Simulation summary

With evGW@r2SCAN, we obtain for K2HfCl2I4 (C2/m) a calculated band gap of 5.02 eV. Calculations on phosphorus pentafluoride (PF5) (P6_3/mmc, hexagonal) (external pressure of 1 GPa) with vdW-DF2 yield a cell volume per atom of 12.0 Å3/atom. Calculations on CaCuGa2Ni (I-4m2, tetragonal) with PBEsol yield a cell volume per atom of 16.8 Å3/atom. Calculations on AsBiSb2Sc4 (P2/m, monoclinic) (-1.2% (001) biaxial strain) with PET-OMAD-S (machine-learned potential) yield a cell volume per atom of 23.4 Å3/atom. With r2SCAN, we obtain for O8SnZr3 (Immm, orthorhombic) a v_t (polycrystal) of 4.176 km s⁻¹ and a Debye temperature from elastic constants of 594.7 K. Calculations on MoPtW2 (P4/mmm, tetragonal) with PET-MAD-S 1.6 (machine-learned potential) yield a lowest optical-branch frequency at the BZ center (negative for an imaginary mode) of 93.07 cm⁻¹. With LDA, we obtain for B2Ga (P6/mmm, hexagonal) a cell volume per atom of 9.1 Å3/atom. With PBEsol+SOC, we obtain for Cu2PdPt5 (I4/mmm, tetragonal) a calculated band gap of 0.00 eV. With HSE06, we obtain for Cu5Fe4 (I4/mmm, tetragonal) (remark: doubtful: it relaxed to a cell whose proportions differ from the given one's by over 8%) a magnetization M of 1.39 Bohr magnetons per atom. With HSE06, we obtain for Cu2Pd (C2/m, monoclinic) (+1.2% strain applied along the [100] axis) a cell volume per atom of 13.1 Å3/atom. Calculations on Ag2GaZr (I4/mmm, tetragonal) with PET-OMAD-S (machine-learned potential) yield a bulk modulus K of 102 GPa. With HSE06, we obtain for HfSnTiW (P4mm, tetragonal) a ΔH_f of -0.20 eV per atom. With r2SCAN, we obtain for ordered Ga0.5Al0.5P (P-4m2, tetragonal) (-2.4% (110) biaxial strain) a lowest optical-branch frequency at the BZ center (negative for an imaginary mode) of 105.3 cm⁻¹, a direction-averaged lattice contribution to the thermal conductivity at 300 K of 48.82 W/m-K, a basal-plane (⊥ c) lattice thermal conductivity at T = 300 K of 55.43 W/m-K, a lattice thermal conductivity parallel to c (300 K) of 35.59 W/m-K and a directionally averaged lattice thermal conductivity at 300 K without isotope scattering of 50.31 W/m-K. With optPBE-vdW, we obtain for BiBr6RbSr (P312, trigonal) a calculated minimum direct band gap of 3.493 eV. With r2SCAN, we obtain for MgHg2Zn3Te6 (P3m1) a calculated band gap of 0.73 eV. Experiment gives HgTe (zinc blende, F-43m) a highest zone-centre phonon of 116 cm⁻¹ (film, 1.5 K, resonant Raman scattering). With PET-OMAD-S+D3(BJ) (machine-learned potential), we obtain for HgTe (F-43m) (+2% uniaxial strain along [111], other dimensions held) (remark: without LO-TO splitting) a highest Γ-point phonon frequency of 115 cm⁻¹. Calculations on Mg2Se3TeZn2 (R3m, rhombohedral) with M06-SX yield a calculated band gap of 1.91 eV. Calculations on TaW2 (Cmmm, orthorhombic) with PBEsol yield a ΔH_f of -0.10 eV per atom. Calculations on Ni2P2Y (P-3m1, trigonal) with r2SCAN+rVV10 yield a ΔH_f of -1.04 eV per atom. Calculations on Co3Si (P6_3/mmc, hexagonal) ((10-10) biaxial strain, ε_∥ = +3%, ε_⊥ = 0) with PET-MAD-S 1.6 (machine-learned potential) yield an E_strain of 31.65 meV atom⁻¹ and an avg. in-plane stress (+ = tension) of 15.68 GPa. Calculations on LiNa2S4Ta (P-42m, tetragonal) with HSE06 yield a calculated minimum direct band gap of 4.343 eV. With HSE06, we obtain for TaNb2W3 (P2/m) a N(E) within ~0.4 eV of E_F of 0.647 states/eV per atom. With rVV10, we obtain for Ag2Se4W (I-42m, tetragonal) (remark: doubtful) an electron band mass of 0.62 m_0. Calculations on MgNa2P4Rb2Zn3 (Fmm2, orthorhombic) with r2SCAN+D4 yield a hole eff. mass (directional harmonic avg.) of 0.544 m_0 and a maximum zone-centre phonon frequency ω_max of the modelled cell of 354.0 cm⁻¹. With PET-OMAD-S (machine-learned potential), we obtain for Al3Nb2 (Fdd2, orthorhombic) a ΔH_f of -0.33 eV per atom. With MEAM (force field), we obtain for PdY (Cmcm, orthorhombic) a cell volume per atom of 21.7 Å3/atom. With r2SCAN, we obtain for Mg3ZnO4 (P4/nmm) a direction-averaged lattice contribution to the thermal conductivity at 300 K of 20.30 W/m-K, a basal-plane (⊥ c) lattice thermal conductivity at T = 300 K of 22.04 W/m-K, a lattice thermal conductivity parallel to c (300 K) of 16.82 W/m-K and a directionally averaged lattice thermal conductivity at 300 K without isotope scattering of 21.05 W/m-K. With PBEsol, we obtain for ordered InAs0.75Sb0.25 (R3m, rhombohedral) (-1.5% (0001) biaxial strain) a calculated band gap of 0.00 eV. Calculations on TaMn4Os (F-43m) with PBEsol yield a calculated band gap of 0.00 eV. Calculations on F6NiPt (R-3, rhombohedral) with r2SCAN (remark: doubtful: the cell and its end members may not have kept one structure) yield a ΔE_mix vs. R-3c PtF3 and R-3c NiF3 of -227.5 meV atom⁻¹. Calculations on ordered Ta0.5Nb0.5W (Fm-3m, cubic) with PBEsol yield a cell volume per atom of 16.5 Å3/atom. With LDA, we obtain for LaAgGa2Al (I-4m2) a lowest optical-branch frequency at the BZ center (negative for an imaginary mode) of 67.86 cm⁻¹.